| Compound | Space group | System | Functional | Result | experiment |
|---|---|---|---|---|---|
| AlN | F-43m | temperature: 300 | r2SCAN+rVV10 | lattice thermal conductivity along c at 300 K by the Boltzmann equation in r2SCAN 321.45 W/(m K) | AlN (P63mc): thermal conductivity = 285 W/(m K) (295 K) |
| ordered In0.25Ga0.75S | P21/m | temperature: 300 | Boltzmann equation in r2SCAN+rVV10 | mean lattice thermal conductivity at 300 K by the Boltzmann equation in r2SCAN 6.68 W/(m K); lattice thermal conductivity in r2SCAN with dispersion forces at 300 K in the worst direction 2.00 W/(m K); ratio of the lattice thermal conductivity in r2SCAN with dispersion forces at 300 K in the best direction to that in the worst 6.9; mean width of the phonons, as a share of their frequency, in r2SCAN with dispersion forces at 300 K 0.8 %; share of the lattice thermal conductivity that is tunnelling between modes at 300 K by the Boltzmann equation in r2SCAN 2.00 % | - |
| Rb6PtGe2O2S6 | P-1 | - | the Bethe-Salpeter equation (on r2SCAN's bands) | binding energy of the lowest singlet exciton by the Bethe-Salpeter equation 1.405 eV; height of the lowest singlet exciton above the lowest triplet 394.6 meV; separation of the lowest singlet from the first that isn't dark 1045 meV | - |
| Ni2HfTe2 | Pnma | - | DFT-r2SCAN | bulk modulus 32 GPa | - |
| Ca3(AsO4)2 | P21/c | (001) slab | DFT-r2SCAN | surface energy 0.7 J/m2 | - |
| PtI2 | Pnnm | temperature: 600, bands: hse06, carriers: electrons, doping: 19 | perturbation theory (r2SCAN) | electronic permittivity, as AMSET was given it 5.8 | - |
| Ru2B | P42/mnm | (101) surface | DFT-r2SCAN | surface energy 1.6 J/m2 | - |
| TiTaBi2 | P4mm | - | r2SCAN+D4 | density 10.89 g/cm³; energy above competing phases 59 meV/atom; states at Fermi level 0.31 per eV per atom | - |